Computed values

At the PBE level, LuCr6Ga6 (P6/mmm) shows a V/N of 15 A^3/atom.
According to PET-OMat-S (machine-learned potential), AlAs<sub>3</sub>BiIn<sub>3</sub> (R3m) has a formation energy per atom of -0.1 eV/atom.
According to PBE+U, Li<sub>3</sub>Mn<sub>2</sub>NiO<sub>6</sub> (C2/m) has a net spin moment of 0.0 μB/atom.
According to PBEsol, As<sub>2</sub>I<sub>2</sub>NbSb (Imm2) has a formation energy per atom of -0.2 eV/atom.
At the r2SCAN level, N<sub>3</sub>O<sub>12</sub>RbSn<sub>2</sub> (R-3) shows a calculated lowest direct bandgap of 3.321 eV.
As measured, ZrSiO4 (phase not stated) has a formation enthalpy of -2033.4 kJ/mol (298 K). At the MACE-MPA-0 (machine-learned potential) level, ZrSiO4 (P321) shows a formation energy per atom of -3.1 eV/atom.
At the r2SCAN level, Al<sub>2</sub>CuMo<sub>2</sub> (I4mm) shows an average DOS within approximately ±0.2 eV of the Fermi level of 0.578 states/eV per atom.
In the lab, unstrained InP (F-43m) shows a volume of 25.03 Å³/atom (diffraction). According to PBE, ZB InP (under biaxial strain of -1.5% in the (001) plane) has a V/N of 26 A^3/atom.
According to PBE+D3(BJ), GeN<sub>8</sub>Si<sub>5</sub> (Pm) (under biaxial strain of +1.6% in the (001) plane) has a calculated band gap E<sub>g</sub> of 3.8 eV.
Experimentally, unstrained NbP (I41md) has a highest zone-centre phonon of 391 cm⁻¹ (single crystal, Raman at room temperature). According to PBEsol, NbP (I41md) (-3% uniaxial strain along [110], other dimensions held) (remark: without LO-TO splitting) has a highest Γ-point phonon frequency of 415 cm-1.
According to RPBE+D3, Ge3C (P3m1) has a V/N of 18 A^3/atom.
At the PBE level, O<sub>5</sub>Ta<sub>2</sub> (Pmm2) (uniaxial strain ∥ [010]: -0.8%) shows a strain energy of 0.618 meV per atom and a uniaxial stress σ (positive in tension) of -1.701 GPa.
According to r2SCAN, In2Ga2AlSb5 (R3m) (+0.75% biaxial strain in the (0001) plane) (remark: without LO-TO splitting) has a highest Γ-point phonon frequency of 315 cm-1.
At the SevenNet-0 (machine-learned potential) level, AlIn<sub>3</sub>O<sub>6</sub> (R-3) (ordered R3 structure with 12% unlike-atom pairs) shows a formation energy per atom of -1.9 eV/atom.
At the MACE-MPA-0 (machine-learned potential) level, N<sub>8</sub>Nb<sub>3</sub>Ta<sub>3</sub>V<sub>2</sub> (P3m1) (under biaxial strain of -1.6% in the (0001) plane) shows a V/N of 10 A^3/atom.
At the PBEsol level, GaIn<sub>2</sub>P<sub>3</sub> (Imm2) (uniaxial strain ∥ [010]: +1.6%) shows a min. optical phonon freq. at Γ (imag. as negative) of 66.68 cm-1.
At the PBEsol level, O<sub>7</sub>P<sub>2</sub>Pb<sub>2</sub> (P2<sub>1</sub>/c) shows a directionally averaged hole effective mass (harmonic mean) of 0.999 m_0.
At the PBEsol level, HfN<sub>3</sub>NbTi (I4mm) (under biaxial strain of +3% in the (110) plane) shows a V/N of 11 A^3/atom.
At the PBEsol level, AlAsGaP (I2<sub>1</sub>2<sub>1</sub>2<sub>1</sub>) shows a calculated band gap E<sub>g</sub> of 1.3 eV.
Experimentally, O3PbTi (phase not stated) has a Poisson's ratio of 0.2 (approximate, ceramic with O3PbTi main phase). Experimentally, O3PbTi (P4mm) has a Debye temperature of 337 K (polycrystal, calorimetric, specific heat). At the optB88-vdW level, cubic perovskite O<sub>3</sub>PbTi shows a polycrystalline Poisson's ratio ν (Hill average) of 0.271, a longitudinal sound velocity v<sub>l</sub> (polycrystalline) of 6.143 km s⁻¹, a transverse acoustic velocity v<sub>T</sub> in polycrystalline form of 3.441 km s⁻¹ and a Debye temperature derived from elastic moduli of 491.1 K.
At the PBE level, AlInN<sub>6</sub>Sc<sub>4</sub> (C2) shows a m<sub>e</sub>* of 0.42 m_0.
According to PBEsol, Al<sub>3</sub>As<sub>5</sub>In<sub>2</sub> (R3m) (under biaxial strain of -4.5% in the (0001) plane) has a calculated lowest direct bandgap of 0.494 eV.
According to GLLB-SC, Mo<sub>3</sub>S<sub>6</sub>Se<sub>2</sub>W (Pm) (uniaxial strain ∥ [010]: -1%) has a calculated band gap E<sub>g</sub> of 1.4 eV.
At the PBE level, AuPdSn<sub>8</sub> (C222) (remark: doubtful: it includes the strain energy of another functional's geometry) shows a formation energy per atom of -0.1 eV/atom.
Experiment gives FeB (Pnma) a saturation moment per atom of 0.56 μB (FeB type, bulk magnetic measurements). At the LDA level, beta-FeB (Pnma) shows a net spin moment of 0.5 μB/atom.
At the TASK level, SeSr<sub>3</sub>Te<sub>2</sub> (P-6m2) shows a directionally averaged hole effective mass (harmonic mean) of 0.643 m_0.
At the WC level, CNTi<sub>2</sub> (Pmm2) shows an average DOS within approximately ±0.2 eV of the Fermi level of 0.766 states/eV per atom and a mean magnitude of the group velocity on the Fermi surface of 2.262 10⁵ m/s.
According to PBEsol, TiVSi4 (F222) (-3.6% biaxial strain in the (100) plane) has a calculated band gap E<sub>g</sub> of 0.0 eV.
According to MACE-MPA-0 (machine-learned potential), AgH<sub>2</sub>AlCO<sub>5</sub> (Imma) has a min. optical phonon freq. at Γ (imag. as negative) of -34.27 cm-1.
As measured, unstrained O2Ti (rutile, P42/mnm) has a band gap of 3.0 eV. At the PBE level, rutile O<sub>2</sub>Ti (P4<sub>2</sub>/mnm) (uniaxial strain ∥ [100]: -2%) shows a calculated band gap E<sub>g</sub> of 1.9 eV.
According to PBE, Pt<sub>3</sub>Ru<sub>5</sub> (Pmm2) has a bulk modulus B of 285 GPa.
At the PBE level, HfNb<sub>2</sub>O<sub>8</sub>Zr (P-4m2) (under biaxial strain of +3% in the (001) plane) shows a unit-cell edge length a of 3.693 Å, a c of 10.19 Å, a density ρ of 6.968 g/cm3, a ⟨d<sub>NN</sub>⟩ of 2.087 Å, a minimum distance from Nb to its nearest neighbors of 2.074 Å and a maximum first-shell Nb–neighbour separation r<sub>max</sub> of 2.077 Å.